Calculated properties

Within PBEsol, Co$_3$S$_4$ in #227 (+1.5% biaxial strain in the (001) plane) is found to have a cell volume per atom of 14 Å^3/atom. As measured, unstrained Co3S4 (Fd-3m) has a volume of 14.84 Å³/atom (diffraction). ZnPb4Se4S4 in R3m was studied in PBE, where its cell volume per atom equals 28 Å^3/atom.